Simulation summary

Calculations on rock-salt SrTe (Fm-3m) with SCAN yield a single-crystal elastic constant C33 of 88.2 GPa, a single-crystal elastic constant C44 of 16.7 GPa and a single-crystal elastic constant C66 of 16.7 GPa.
Calculations on Ba2Cl2Cu3O4 (I4/mmm) with PBE0 yield a calculated minimum direct band gap of 4.00 eV.
With rVV10, we obtain for Ge3Ta5 (I4/mcm) a unit-cell parameter a of 6.703 Å and a c lattice constant of 12.172 Å. In experiments on it, a = 6.6, c = 12.01 Å (α, tetragonal).
With DFT (r2SCAN), we obtain for In2Li2Se6Si (Cc) a calculated minimum direct band gap of 1.99 eV. In the lab, In2Li2Se6Si (Cc) shows a band gap of 2.54 eV (powder).
Calculations on face-centered cubic Au with DFT (r2SCAN) yield a cohesive energy (E_c) of 3.42 eV/atom. As measured, Au (Fm-3m) has a cohesive energy of 3.81 eV per atom (fcc).
With B3LYP, we obtain for defect stannite HgIn2Te4 a polycrystalline shear modulus G of 12.8 GPa, a polycrystalline elastic modulus E of 32.1 GPa, a Poisson coefficient ν in the isotropic approximation of 0.248, a single-crystal elastic constant C11 of 33.5 GPa, a single-crystal elastic constant C12 of 19.6 GPa and a single-crystal elastic constant C13 of 13.8 GPa. In the lab, it shows a C11 of 43.1 GPa (defect stannite, single crystal, ultrasonic pulse superposition), a C12 of 25.4 GPa (defect stannite, single crystal, 77 K, ultrasonic) and a C13 of 21.8 GPa (defect stannite, single crystal, 77 K or room temperature, ultrasonic pulse superposition).
With r2SCAN-L, we obtain for S4Tl3V (I-43m) a volume of 27.7 Å^3/atom. When it is measured, the volume is 26.41 Å³/atom (diffraction).
Calculations on fluorite-type F2Sr with MS2 yield a polycrystalline shear modulus G of 36.6 GPa, a polycrystalline elastic modulus E of 94.3 GPa, a Poisson coefficient ν in the isotropic approximation of 0.290, a single-crystal elastic constant C11 of 129 GPa, a single-crystal elastic constant C12 of 48.0 GPa and a single-crystal elastic constant C13 of 48.0 GPa. Measurements on F2Sr (Fm-3m) find a shear modulus of 35 GPa, a Young's modulus of 89 GPa, a Poisson's ratio of 0.289 (fluorite, 300 K, Hill average of single-crystal constants, ultrasonic pulse), a C11 of 124 GPa (single crystal) and a C12 of 44.6 GPa (at room temperature, on a single crystal).
Calculations on hcp Sc (P63/mmc) with r2SCAN+D4 yield a polycrystalline shear modulus G of 37.7 GPa, a polycrystalline elastic modulus E of 92.9 GPa, a Poisson coefficient ν in the isotropic approximation of 0.233, a single-crystal elastic constant C11 of 111 GPa, a single-crystal elastic constant C12 of 44.2 GPa and a single-crystal elastic constant C13 of 21.5 GPa. As measured, Sc (P63/mmc) has a shear modulus of 28.8 GPa (hcp, polycrystal), a Young's modulus of 74 GPa, a Poisson's ratio of 0.279 (polycrystal, 295 K), a C11 of 99.3 GPa (α, hcp, 300 K), a C12 of 45.7 GPa (α, close-packed hexagonal, single crystal, 300 K) and a C13 of 29.4 GPa (single crystal).
Calculations on cubic perovskite CoF3Rb with vdW-DF3-opt2 yield an E_form of -2.31 eV/atom.
With r2SCANh, we obtain for rhombohedral B4C an E_form of -0.05 eV/atom. When it is measured, the formation enthalpy is -71.1 kJ/mol (298.15 K).
With DFT (LDA), we obtain for Hg3Te4Tl2 (C2/c) a unit-cell parameter a of 12.336 Å, a b of 7.393 Å, a c lattice constant of 13.309 Å and a β angle of 118.23 deg.
With HSE06, corrected for spin-orbit coupling, we obtain for AsK3S11Ta2 (Cc) a calculated minimum direct band gap of 2.87 eV. In experiments on AsK3S11Ta2 (Cc), the optical gap is 2.21 eV (powder, electronic absorption spectroscopy).
With r2SCAN-L, we obtain for BCo2 (I4/mcm) a net spin moment of 0.81 μB per atom. When BCo2 (I4/mcm) is measured, the saturation moment per atom is 0.507 μB (printed per 3d atom).
Calculations on A15 Nb3Pb (Pm-3n) with DFT (LDA) yield a net spin moment of 0.00 μB per atom.
With SCAN, we obtain for Bi2O2Se (I4/mmm) a volume of 18.6 Å^3/atom. As measured, it has a volume of 18.49 Å³/atom (diffraction).